formula, symmetry, case, theory, result, experimental value
Ruddlesden-Popper Ba2SnO4, I4/mmm, -, rigid-ion Morse (force field), V/N 16.4 Å³ per atom, volume = 16.17 Å³/atom (diffraction)
tetragonal Ir1 Ni1, P4/mmm, "(110) slab, thickness t = 11.3 Å", GGA-PBE, E_vac − EF 5.25 eV, -
orthorhombic Pd1 Pt1 S2, Pmm2, "(110) slab, thickness t = 9.0 Å", GGA-PBEsol, surface energy 0.84 J/m2, -
tetragonal Hf1 O8 Si2 Sn1, I-4m2, "V_O^{×} (2-fold site), supercell size: 36 atoms", HSE06@PBE, theoretical ε(lowest unoccupied) − ε(highest occupied) 1.901 eV, -